crystal & space group & system & experiment & theory & calculated electronic band gap [eV] \\
\hline
monoclinic BiSbSTe$_{2}$ & C2/m & - & - & GGA-PBEsol & 0.4 \\
monoclinic silicon(IV) oxide & Cc & (010) surface, slab thickness = 13.1 Å & bulk SiO2 (phase not stated): band gap 8.95 eV & LAK & 2.3 \\
trigonal ordered Mg$_{0.5}$Zn$_{0.5}$Se & P3m1 & (11$\bar{2}$0) surface, slab thickness = 8.3 Å & - & HSE06@PBE & 3.2 \\
Ag$_{2}$Al$_{3}$ & - & slab model of the (001) surface, thickness t ≈ 10 Å (ordered-cell indices) & - & revPBE & 0.0 \\
monoclinic ordered Mg$_{0.5}$Cd$_{0.5}$Cl$_{2}$ & C2/m & 2D slab, 3 layers thick & - & LDA & 3.7 \\
tetragonal TiWAgCu$_{2}$ & I4mm & (110) surface, slab thickness = 7.7 Å & - & r²SCAN & 0.0 \\
B1 cadmium monoxide & - & (110) surface, slab thickness = 6.6 Å & bulk CdO (Fm-3m): band gap 0.8 eV & GGA-PBEsol & 0.0 \\
orthorhombic MgGeN2 & Pna21 & - & MgGeN2 (Pna21): band gap 4.28 eV (film, optical transmittance) & HSE03 & 3.9 \\
rhombohedral dicobalt trioxide & R$\bar{3}$c & - & Co2O3 (phase not stated): band gap 1.8 eV (approximate value) & r²SCAN & 1.3 \\
KO4Cl & Pnma & - & band gap 6.0 eV (approximate value) & HSE06@PBE & 7.9 \\
hexagonal Mg$_{3}$Au & P6$_{3}$/mmc & (0001) surface, slab thickness = 12.8 Å & - & GGA-PBEsol & 0.0 \\
monoclinic BAl$_{2}$N$_{3}$ & Cm & - & - & GGA-PBE & 4.3 \\
caesium & - & slab model of the (110) surface, t ≈ 8 Å, outermost Cs atoms replaced with Cd & - & r2SCAN+D3(BJ) & 0.0 \\
tetragonal NaMnP & P4/nmm & (100) surface, slab thickness = 9.4 Å & - & LDA & 0.0 \\
ZrSSe & P3m1 & sheet, 3 layers & bulk ZrSSe (alloy, P-3m1): band gap 1.32 eV (optical absorption) & rev-vdW-DF2 & 0.5 \\
hexagonal ordered In$_{0.5}$Ga$_{0.5}$Se & P6$_{3}$mc & 2D slab, 2 layers thick & - & r2SCAN+D4 & 1.5 \\